Computed values

MnP-type IrSi [Pnma] | r2SCAN-L | volume 14.4 Å³ per atom [measured: volume = 13.99 Å³/atom (diffraction)]
spinel zinc gallate [Fd-3m] | PBEsol, at 300 K with vibrations, on the crystal relaxed again in that | volume 10.5 Å³ per atom
sodium peroxide [P-62m] | BEEF-vdW, with its ensemble's spread | energy of formation -1.12 eV per atom [measured: formation enthalpy = -513.2 kJ/mol (hexagonal, 298 K)]
alpha-lithium iridate [C2/m] | PBE0 | calculated least direct gap 2.36 eV [measured: band gap = 0.34 eV (optical conductivity onset)]